1. CdZnSSe in Pmc21: DFT (PBEsol) volume per atom 23 Å³ per atom
2. β-Sn3N4 in P63/m, +0.75% uniaxial strain along [11-20]: DFT (PBE) volume per atom 17 Å³ per atom
3. Mo$_{3}$WSe$_{4}$Te$_{4}$ in Pm, monoclinic: rev-vdW-DF2 volume per atom 23 Å³ per atom
4. ordered AlP$_{0.4}$As$_{0.6}$ in R3m, rhombohedral: GFN1-xTB (tight binding) volume per atom 22 Å³ per atom
5. AlTi$_{2}$Hf$_{2}$N$_{3}$ in P$\bar{3}$m1, trigonal: PET-OMat-S (machine-learned potential) volume per atom 13 Å³ per atom
6. rock-salt TiN in Fm-3m: DFT (PBE) volume per atom 10 Å³ per atom; vs experiment: volume = 9.51 Å³/atom (diffraction)
7. rock-salt SrSe in Fm-3m, at 1 GPa: rSCAN volume per atom 30 Å³ per atom; vs experiment: SrSe (Fm-3m) at ambient pressure: volume = 30.23 Å³/atom (diffraction)
8. ordered Sn$_{0.125}$Si$_{0.375}$Ge$_{0.5}$ in Amm2, orthorhombic, biaxial ε$_{∥}$ = -3%, (001) plane: MS2 volume per atom 22 Å³ per atom